Compound & Symmetry & System & Method & Volume [Å³ per atom] & experiment \\
\hline
Zn2AgY3 & P-3m1, no. 164 & - & r²SCAN & 23.1 & - \\
La3As2P & P-3m1 & - & vdW-DF3-opt2 & 28.5 & - \\
Y2CS & R3m & -2.25% biaxial strain in the (11-20) plane & GGA-PBEsol & 18.0 & - \\
Ca2RbCl5 & Immm, no. 71 & - & GGA-PBEsol & 26.3 & - \\
Cu2Ba4Sb3P & Cm, no. 8 & - & r²SCAN & 33.2 & - \\
ordered Si0.5Ge0.5 & P21, no. 4 & - & r²SCAN & 19.5 & - \\
zircon-type VLuO4 & - & -1.2% uniaxial strain parallel to [001] & r2SCAN+D3(BJ)-ATM+SOC & 12.6 & unstrained VLuO4 (I41/amd): volume = 12.80 Å³/atom (298 K, diffraction) \\
Rb2N3I & P4/mbm & - & optB88-vdW & 25.9 & - \\
YLaO2H2 & P-4m2, no. 115 & - & MS1 & 13.7 & - \\
Al2Ga2PN3 & R3m, no. 160 & - & PET-MAD-S 1.6 (machine-learned potential) & 12.7 & - \\
CdCu2GeSe3Te & Cm, no. 8 & -1% uniaxial strain parallel to [010] & r²SCAN & 24.3 & - \\
ZnNi2Sc3 & P4/mmm, no. 123 & - & HISS & 16.6 & - \\
Cu4CaP2 & R-3m, no. 166 & biaxial ε∥ = -0.5%, (0001) plane & HISS & 14.9 & - \\
NbZr2YO8 & I-4, no. 82 & - & SevenNet-0+D3(BJ) (machine-learned potential) & 11.9 & - \\
Ni2LaP2 & I4/mmm, no. 139 & - & r²SCAN & 15.5 & volume = 15.47 Å³/atom (diffraction) \\
LaFBrI & R3m, no. 160 & - & rVV10 & 29.3 & - \\
Ni3CoLa4Ca2 & Cm, no. 8 & biaxial ε∥ = +1%, (001) plane & PET-OMat-S (machine-learned potential) & 26.7 & - \\
3R-WS2 & R3m & +1% uniaxial strain along [11-20] & r2SCAN+rVV10 & 18.2 & unstrained WS2 (R3m): volume = 17.74 Å³/atom (diffraction) \\
ordered Hg0.75Zn0.25Te & R3m, no. 160 & - & Stillinger-Weber (force field) & 32.2 & - \\
CuTiSc & P4/nmm, no. 129 & - & GGA-PBEsol & 16.8 & - \\
Pt4CuAl3 & P4/mmm & - & MACE-MPA-0 (machine-learned potential) & 14.5 & - \\
AlTa & I41/amd, no. 141 & - & GGA-PBEsol & 16.5 & - \\
InNiSb & F-43m & - & PET-OMAD-S (machine-learned potential) & 19.9 & - \\
CuNiTaSi2 & I-4m2, no. 119 & - & GGA-PBEsol & 12.9 & - \\
Ni3Sc2Ca & P4/mmm, no. 123 & - & r²SCAN & 16.9 & - \\
AlNaPH & P63mc, no. 186 & under 10 GPa pressure & GGA-PBEsol & 14.3 & - \\
Co3MoCr2Ta6 & Immm, no. 71 & - & GGA-PBEsol & 14.5 & - \\
AlGa3PAs3 & Pmm2, no. 25 & -0.75% uniaxial strain parallel to [010] & r²SCAN & 22.1 & - \\
SnAgNaMgS4 & I-4, no. 82 & - & PET-OMat-S (machine-learned potential) & 25.5 & - \\
Y2PtNi & P4/mmm & - & HSE12 & 20.3 & - \\
Hf3Ca2O8 & C2/m, no. 12 & - & MS0 & 14.1 & - \\
Zr3HfSSe7 & P3m1, no. 156 & - & HSE06+D3(BJ) & 23.4 & - \\